DFT results

compound, symmetry, functional, remark, ΔHf [eV per atom], experimental value
TaWMo2, "Cmm2, No. 35", r²SCAN+SOC, doubtful: it includes the strain energy of another functional's geometry, -0.1, -
CaGa2, P63/mmc, r2SCAN meta-GGA, -, -0.6, "formation enthalpy -116 kJ/mol (give or take 0.05, at 298 K, by liquid-gallium solution calorimetry)"
Pb4Te3Se, "Pmmm, No. 47", WC, doubtful: it includes the strain energy of another functional's geometry, -0.4, -
LiSbS2, "C2/c, No. 15", DFT (PBE), doubtful: it includes the strain energy of another functional's geometry, -0.7, -
low quartz (silica), -, MS2, doubtful: it includes the strain energy of another functional's geometry, -2.7, "formation enthalpy -910.6 kJ/mol (298.15 K, CODATA key value)"
CaZrSb2, "R-3m, No. 166", SevenNet-0 (machine-learned potential), -, -0.9, -
Ga4TeSe2S, "Cm, No. 8", r²SCAN+D3(BJ), -, -0.6, -
potassium tetrafluorogallate, "I-4m2, No. 119", DFT (PBEsol), -, -2.6, -